compound	symmetry	case	method	remark	result	measured
LuCdGe	P63mc	-	PET-MAD-S 1.6 (machine-learned potential)	-	modulus of rigidity (Hill average) 30.21 GPa; modulus of elasticity (Hill average) 80.03 GPa; C11 112.8 GPa; C12 79.93 GPa; C13 49.41 GPa; C33 106.7 GPa	-
VMgSrO$_4$	I4mm, no. 107	-	PBE	-	density of states within about 0.2 eV of the Fermi energy 0.331 states/eV per atom; spin polarization near the Fermi level 83.92 %; highest spin moment of any atom 0.608 Bohr magnetons	-
Sr3Ru2SnO9	P4/mmm	+2% biaxial strain in the (110) plane, other dimensions held	PBE	-	mean nearest-neighbour (NN) spacing 2.182 Å; d$_{min}$(Ru–first shell) 1.991 Å; largest Ru–ligand distance in the first coordination shell 2.030 Å	-
CdZrO$_3$ (cadmium zirconate)	R3c, no. 161	-1.5% uniaxial deformation along [1$\bar{1}$00]	MACE-MPA-0 (machine-learned potential)	-	strain energy per atom 1.637 meV/atom; axial stress under uniaxial loading (tensile positive) -2.578 GPa	-
TiZrN$_2$	R$\bar{3}$m, no. 166	under biaxial strain of +0.8% in the (0001) plane	PBEsol	-	atomic volume 10.7 A^3/atom	-
B1 aluminium nitride	-	-	LDA	-	modulus of rigidity (Hill average) 242.8 GPa; modulus of elasticity (Hill average) 559.1 GPa; C11 466.8 GPa; C12 167.8 GPa; C44 336.0 GPa	AlN (P63mc): shear modulus = 126 GPa (ceramic, hot-pressed), Young's modulus = 330 GPa (commercial ceramic)
SiO$_2$ (silicon(IV) oxide)	C222$_1$, no. 20	under biaxial strain of -3% in the (100) plane	PBEsol	-	atomic volume 14.3 A^3/atom	unstrained SiO2 (C2221): volume = 15.08 Å³/atom (diffraction)
SnNbS$_2$Se$_2$	P3m1, no. 156	-	r²SCAN	-	density of states within about 0.2 eV of the Fermi energy 0.389 states/eV per atom	-
Zn4Se3Te	Cm	+3% uniaxial strain along [010], other dimensions held	HSE06@PBE	-	calculated VBM–CBM gap 1.65 eV	-
BiCuSeCl$_2$	Cmcm, no. 63	-	optB88-vdW	-	atomic volume 23.9 A^3/atom	-
CoRh	P$\bar{6}$m2, no. 187	under biaxial strain of +1.2% in the (10$\bar{1}$0) plane	PBE	-	magnetization M 1.25 μ_B/atom	-
4H-Ge	P63/mmc	+3% biaxial strain in the (0001) plane	PBEsol	-	relative change in the (0001) interplanar spacing -1.081 %	-
In3GaPAs3	Pmm2	+1.5% uniaxial strain along [100]	PBEsol	-	a 4.253 Å; cell length b 4.187 Å; lattice parameter c 11.80 Å; density ρ 5.293 g/cm3; mean nearest-neighbour (NN) spacing 2.549 Å; d$_{min}$(Ga–first shell) 2.491 Å	-
GeSiO$_4$	I$\bar{4}$, no. 82	(001) plane strained biaxially by +2.25%, remaining dimensions unchanged	PBE	-	lowest optical-branch frequency at the BZ center (negative for an imaginary mode) 132.1 cm⁻¹; average high-frequency dielectric constant 2.422; mean long-wavelength refractive index 1.556; birefringence (n$_e$ − n$_o$) 0.003	-
BiInCu$_6$	Pmm2, no. 25	(001) plane strained biaxially by +3.6%, remaining dimensions unchanged	PET-OMat-S (machine-learned potential)	-	strain energy per atom 23.24 meV/atom; mean in-plane normal stress in the tension-positive convention 6.140 GPa	-
Ta$_3$HfC$_4$	Pm$\bar{3}$m, no. 221	-	MACE-MPA-0 (machine-learned potential)	-	modulus of rigidity (Hill average) 229.3 GPa; modulus of elasticity (Hill average) 565.8 GPa; C11 719.4 GPa; C12 171.6 GPa; C44 203.6 GPa; Poisson's ratio ν$_H$ in the Hill approximation 0.234	-
Zn$_4$CdMgO$_6$	P3m1, no. 156	+0.5% uniaxial deformation along [1$\bar{1}$00]	PBEsol	-	average strain perpendicular to the loading direction -0.182 %	-
Cu$_7$AgO$_4$	C2/m, no. 12	(001) plane strained biaxially by +4.5%, remaining dimensions unchanged	PBEsol	-	mean nearest-neighbour (NN) spacing 1.898 Å; d$_{min}$(O–first shell) 1.836 Å; largest O–ligand distance in the first coordination shell 1.913 Å	-
Cd$_2$SeTe	P3m1, no. 156	-	PBEsol	-	a 4.448 Å; lattice parameter c 7.279 Å; density ρ 5.745 g/cm3; mean nearest-neighbour (NN) spacing 2.683 Å	-
VHfS$_4$	P$\bar{6}$m2, no. 187	-	WC	-	magnetization M 0.12 μ_B/atom	-
Ti$_3$SnSe$_8$	P$\bar{4}$, no. 81	-	BLYP	doubtful: it relaxed to a cell whose proportions differ from the given one's by over 8%	hole effective mass (harmonic mean over directions) 3.784 m_0	-
ZrAl$_2$SrO$_6$	P4/mmm, no. 123	-	MACE-MPA-0 (machine-learned potential)	-	atomic volume 10.3 A^3/atom	-
L10 NiFe	P4/mmm	+0.5% uniaxial strain along [100]	PBEsol	-	density of states within about 0.2 eV of the Fermi energy 0.645 states/eV per atom; average Fermi velocity 4.549 10⁵ m/s; spin polarization near the Fermi level -32.68 %; highest spin moment of any atom 2.542 Bohr magnetons	unstrained Fe0.5Ni0.5 (alloy, Fm-3m): ordered moment = 2.54 μB (single crystal, for Fe, 300 K, disordered, neutron scattering)
FeCrO$_4$ (ferrous chromate)	-	2D slab, uniaxially strained in-plane by +1.5%, normal to a shortest lattice vector	PBEsol	-	a 2.795 Å; cell length b 5.000 Å; mean nearest-neighbour (NN) spacing 1.878 Å; thickness between the outermost atoms 1.895 Å; d$_{min}$(Fe–first shell) 1.872 Å; largest Fe–ligand distance in the first coordination shell 1.910 Å	-